First-principles data

Cd4Hg2S3TeSe2 [Cm], -3.6% biaxial strain in the (001) plane
functional: SevenNet-0 (machine-learned potential)
remark: without LO-TO splitting
highest phonon wavenumber at q = 0 (without LO–TO splitting): 275 cm⁻¹

Be3ZnSe4 [P-43m]
functional: optB88-vdW
calculated band gap: 2.8 eV

LiSr2AgO4 [#123], +3% uniaxial strain along [001]
functional: HSEsol
lowest Γ-point phonon frequency excluding acoustic modes (imaginary reported as negative): 90.39 cm⁻¹

Be3ZnSeTe3 [Pm], -1% biaxial strain in the (100) plane
functional: HSE
calculated minimum vertical band gap: 2.224 eV
E_strained − E_unstrained: 2.002 meV/atom
mean biaxial stress (tension positive): -1.443 GPa

YAg [#194]
functional: r²SCAN
formation energy: -0.1 eV atom⁻¹
experiment: YAg (Pm-3m): formation enthalpy = -53.6 kJ/mol

Mg2Cu6B [Fm-3m]
functional: DFT-LDA
remark: without LO-TO splitting
highest phonon wavenumber at q = 0 (without LO–TO splitting): 602 cm⁻¹

SrAg2SeTe [#156]
functional: HSE03
calculated band gap: 1.0 eV

HfPdAgCd [#216]
functional: vdW-DF-cx
formation energy: -0.3 eV atom⁻¹

BaCa3Se4 [Cmmm]
functional: GGA-PBEsol
polycrystalline shear wave velocity: 2.636 km/s
Debye temperature from elastic wave velocities: 287.6 K

Rb2ZnBr4 [I4/mmm]
functional: N12-SX
calculated minimum vertical band gap: 3.779 eV

Zn2HfSnO6 [#146]
functional: r2SCAN-L
V/N: 12 Å³ per atom

Al6PAs5 [#115], at 4 GPa
functional: evGW0@r2SCAN
calculated band gap: 1.9 eV

LaTi2NiPd [I4mm]
functional: HSE
remark: without LO-TO splitting
highest phonon wavenumber at q = 0 (without LO–TO splitting): 253 cm⁻¹

wurtzite ZnS, +6.75% shear strain between [1-100] and [0001]
functional: HSE
calculated band gap: 3.2 eV
experiment: unstrained ZnS (2H, P63mc): band gap = 3.91 eV (2 K, gap at Gamma)

Ti2ZnGa3 [#166]
functional: rev-vdW-DF2
V/N: 15 Å³ per atom

W2Mo3C5 [#187]
functional: MACE-MPA-0 (machine-learned potential)
lowest Γ-point phonon frequency excluding acoustic modes (imaginary reported as negative): 71.78 cm⁻¹